DFT results

ScCo4P2 (P4_2/mnm, no. 136); r²SCAN; volume: 11.9 Å³/atom
SmCd3 (P6_3/mmc, no. 194); r²SCAN; volume: 24.4 Å³/atom
CdHfS3 (R-3, no. 148); r2SCAN+rVV10; volume: 21.8 Å³/atom
MoAs2 (C2/m); r²SCAN; volume: 17.0 Å³/atom [observed: MoAs2 (C2): volume = 16.77 Å³/atom (diffraction)]